compound; space group; expt.; theory; calculated band gap Eg [eV]
monoclinic SnTaNbO6; Cc, no. 9; -; HSE06 hybrid DFT; 2.65
triclinic Ga7Sn8OsF40; P-1, no. 2; -; HSE06 hybrid DFT; 2.50
SbAsTe3; R3m; -; rev-vdW-DF2; 0.14
spinel Lu2CdS4; -; band gap = 2.5 eV (powder, 300 K, optical); HSE06 hybrid DFT; 2.14
Li8CrO6; P63cm; -; r²SCANh; 3.50
triclinic Ca16GaGe15O48; P-1, no. 2; -; r²SCANh; 0.00
triclinic Ba7Sr8Ca(O2)16; P1, no. 1; -; r²SCAN0; 6.16
orthorhombic BaSbF5; Pbcm, no. 57; -; HSE06 hybrid DFT; 6.13